First-principles data

PET-OMATPES (a learned potential that was trained on r2SCAN), at its own relaxed structure and not DFT's gives zinc-blende boron monophosphide a mean atomic volume of 11.6 Å^3/atom. In the lab, it shows a volume of 11.68 Å³/atom (diffraction).
revTPSS predicts that orthorhombic Pb4V2O4(Se2O5)(SeO3)4 (space group #43) has a mean atomic volume of 15.5 Å^3/atom. Experimentally, it has a volume of 15.07 Å³/atom (296 K, diffraction).
optB88-vdW gives NaH3Se2O6 (space group P21/c) a mean atomic volume of 11.8 Å^3/atom.
r2SCAN+rVV10 gives orthorhombic rubidium copper zirconium selenide (RbCuZrSe3) (space group #63) a unit cell dimension a of 3.891 angstrom, a lattice parameter b of 15.067 angstrom and a unit-cell edge length c of 10.187 angstrom. Measurements on it find a = 3.895 Å (single crystal, 293 K, single-crystal X-ray diffraction, on the paper's own axes).
vdW-DF-cx predicts that Tl2S (space group R3) has a ΔE_f of -0.34 eV per atom. Measurements on Tl2S (R-3) find a formation enthalpy of -97.1 kJ/mol, or -0.335 eV/atom (298 K).
B3LYP gives Ba5In4Te4S7 (space group Imm2) a unit cell dimension a of 4.461 angstrom, a lattice parameter b of 40.475 angstrom and a unit-cell edge length c of 7.593 angstrom. Measurements on it find a = 4.376, b = 39.11, c = 7.345 Å (293 K, diffraction, on the paper's own axes).
BLYP predicts that alamosite (lead(II) metasilicate) has a unit cell dimension a of 11.573 angstrom, a lattice parameter b of 7.295 angstrom, a unit-cell edge length c of 13.457 angstrom and an interaxial angle β of 119.58 °. Experiment gives PbSiO3 (P2/c) a = 11.195, b = 7.037 Å (single crystal, single-crystal X-ray diffraction, on the paper's own axes).
DFT (LDA) gives orthorhombic iron aluminum silicide (Fe3Al2Si4) (space group #63) a mean atomic volume of 11.9 Å^3/atom. As measured, it has a volume of 12.81 Å³/atom (293 K, diffraction).
BLYP predicts that orthorhombic europium indium phosphide (Eu3In2P4) (space group #58) has a mean atomic volume of 27.4 Å^3/atom. In experiments on Eu3In2P4 (Pnnm), the volume is 25.59 Å³/atom (90 K, diffraction).
PBEsol, at 300 K with vibrations, on the crystal relaxed again in that predicts that YBCO (Ba2YCu3O7) has a mean atomic volume of 13.2 Å^3/atom. Experimentally, Ba2YCu3O7 (Pmmm) has a volume of 13.24 Å³/atom (diffraction).
r2SCAN0 predicts that orthorhombic caesium tetrachloromercurate (Cs2HgCl4) (space group #62) has a unit cell dimension a of 9.900 angstrom, a lattice parameter b of 7.540 angstrom and a unit-cell edge length c of 13.727 angstrom. When it is measured, a = 9.773, b = 7.528, c = 13.373 Å (diffraction, on the paper's own axes).
B3LYP gives zircon dysprosium orthovanadate an elastic tensor component C33 of 314 GPa, an elastic tensor component C44 of 49.3 GPa and an elastic tensor component C66 of 20.3 GPa. When it is measured, the C66 is 15 GPa (tetragonal I4_1/amd, 298 K, Brillouin scattering).